r2SCAN+rVV10 gives the (10-11) surface of In2Sn (P-3m1) a work function of 4.1 eV.

As measured, PdBi2 (I4/mmm) has a volume of 24.46 Å³/atom (diffraction). r2SCAN+rVV10 predicts that PdBi₂ (Fm3̄m, No. 225) has a volume of 26 Å³ per atom.

DFT-r2SCAN gives Ca₂NiCuH₆ (Fm3̄m, No. 225) a volume of 9 Å³ per atom.

G0W0 from r2SCAN gives Cs₂NaZrTeI₅ (I4, No. 79) (start: r²SCAN) a least direct gap by G0W0 from r2SCAN of 3.09 eV and an excess of the least direct gap over the band gap by G0W0 from r2SCAN of 0.02 eV.